DFT results

DFT-r2SCAN gives orthorhombic-I ZrO$_2$ an atomic volume of 11.3 Å³ per atom. Experimentally, ZrO2 (P21/c) has a volume of 11.88 Å³/atom (diffraction).

r2SCAN+SOC gives tetragonal Ti$_3$TaCN$_3$ (P4/mmm) an atomic volume of 9.9 Å³ per atom.

DFT-PBEsol gives orthorhombic magnesium yttrium nitride (MgY$_3$N) (Pmmm) a lowest zone-centre optic mode frequency (negative when imaginary) of 106.1 cm-1, an electron-phonon coupling constant λ of 0.342 and a mean free path of electrons at 300 K of 5.105 nm.

DFT-r2SCAN gives cubic gallium arsenide (GaAs$_2$) (Pa$\bar{3}$) a G$_{VRH}$ of 35.36 GPa, a Hill-averaged Young's modulus of 90.85 GPa, a c$_{11}$ of 123.0 GPa, a c$_{12}$ of 43.83 GPa, a c$_{44}$ of 32.79 GPa and a Poisson's ratio (Voigt–Reuss–Hill average) of 0.284.